InI (Cmcm), (010) surface, 6.2 Å film by LDA → IP 4.8 eV
Cu₂Ga₂SSe₃ (C2), neutral V_Ga, 32-atom host supercell, chemical potentials taken from the elemental phases by rSCAN (remark: doubtful: it includes the strain energy of another functional's geometry) → E_f 3.0 eV
Al2O3, (0001) film, about 9 Å thick, with Ga for the outermost Al by PBE → EA 2.3 eV
Zr₄N₄Cl₃Br, two-dimensional structure by r2SCAN+D3(BJ) (remark: doubtful) → EA 4.6 eV
CuPt-ordered In₀.₅Ga₀.₅As (R3m), neutral As_In, 28-atom host supercell, chemical potentials taken from the elemental phases by r2SCAN+D3(BJ)-ATM → E_f 2.0 eV
B20 NiSi (P213), (001) surface, 6.7 Å film by PBEsol → mean NN distance 2.302 Å, slab thickness d between the centres of the outermost atoms 5.314 Å, minimum interatomic distance 2.270 Å
TaMo₄ (I4/m), Ti_Ta, 1 out of 5 by LDA → lattice parameter along the a axis 7.011 Å, lattice parameter c 3.135 Å, average distance from the dopant site to its 8 nearest neighbors 2.724 Å, per-atom volume change ΔV/V_0 -0.593 %
orthorhombic Ta₃N₅, (001) slab, 10.2-Å-thick slab by RPBE → IP 4.5 eV; vs expt.: Ta3N5 (orthorhombic, Cmcm): ionisation energy = 6.2 eV (nanostructure, UPS)